trigonal K2GeF6: theory against experiment

Volume: calculated: DFT-r2SCAN 13.97 Å³/atom; r2SCAN0 13.79 Å³/atom; DFT-PBE 15.35 Å³/atom; r2SCAN+D3(BJ) 13.67 Å³/atom; DFT (LDA) 12.78 Å³/atom; HSE06+D3 13.89 Å³/atom; PET-OMAD-S (machine-learned potential) 14.26 Å³/atom; MACE-MPA-0 (machine-learned potential) 15.19 Å³/atom; PET-MAD-S 1.6+D3(BJ) (machine-learned potential) 13.65 Å³/atom; SevenNet-0 (machine-learned potential) 15.17 Å³/atom; DFT-PBEsol 14.16 Å³/atom; vdW-DF-cx 14.64 Å³/atom; PET-MAD-S 1.6 (machine-learned potential) 13.92 Å³/atom; DFT-HSE06 14.71 Å³/atom | lab: 14.13 Å³/atom (diffraction)
Formation energy: calculated: DFT-r2SCAN -3.001 eV/atom; DFT (LDA) -2.972 eV/atom; DFT-PBE -2.737 eV/atom; r2SCAN0 -3.07 eV/atom; SevenNet-0 (machine-learned potential) -2.734 eV/atom; HSE06+D3 -2.94 eV/atom; r2SCAN+rVV10 -3.05 eV/atom; PET-MAD-S 1.6 (machine-learned potential) -3.023 eV/atom; DFT-PBEsol -2.782 eV/atom; PET-MAD-S 1.6+D3(BJ) (machine-learned potential) -3.057 eV/atom; DFT-HSE06 -2.869 eV/atom | lab: -2603 kJ/mol, or -2.998 eV/atom (formation enthalpy, 298 K)
Lattice constant a: calculated: DFT-r2SCAN 5.61 Å; DFT-PBEsol 5.629 Å | lab: 5.62 Å (X-ray diffraction); 5.63 Å (J1_13 type)